{"formula": "AgCuS (silver copper sulfide)", "sg": "Cmcm", "measured": "AgCuS (room-temperature orthorhombic (beta), Cmc21): band gap 0.9 eV (optical diffuse reflectance)", "xc": "r²SCANh", "theoretical bandgap energy [eV]": 1.03}